Simulation summary

Within rev-vdW-DF2, SnGeTe2 (space group Pmn21) (at 4 GPa) is found to have a lattice constant a of 4.197 Å, a lattice constant b of 11.55 Å, a lattice constant c of 4.442 Å, a density of 6.889 g/cm³ and a mean distance to the nearest neighbour of 2.865 Å.
FeCoNi2 (space group R3m) was studied in GGA-PBEsol, where its lattice constant a equals 3.938 Å, its lattice constant c equals 19.25 Å, its density equals 8.947 g/cm³ and its mean distance to the nearest neighbour equals 2.362 Å.
orthorhombic VNbO4 (space group Cmmm) (+3% biaxial strain parallel to (010)) was studied in GGA-PBEsol, where its lattice constant a equals 6.768 Å, its lattice constant b equals 6.573 Å, its lattice constant c equals 3.040 Å, its density equals 5.105 g/cm³, its mean distance to the nearest neighbour equals 1.997 Å and its shortest distance from V to its first shell of neighbours equals 1.974 Å.
Within GGA-PBEsol, monoclinic Cu2SnS3 (-1% biaxial strain parallel to (001)) is found to have a lattice constant a of 6.539 Å, a lattice constant b of 11.32 Å, a lattice constant c of 6.672 Å, a density of 4.874 g/cm³, a mean distance to the nearest neighbour of 2.290 Å and a shortest distance from Cu to its first shell of neighbours of 2.263 Å. In experiments on Cu2SnS3 (Cc), a = 6.65, b = 11.53, c = 6.66 Å (powder, on the paper's own axes). In experiments on unstrained Cu2SnS3 (monoclinic, Cc), the density is 4.708 g/cm³ (X-ray density).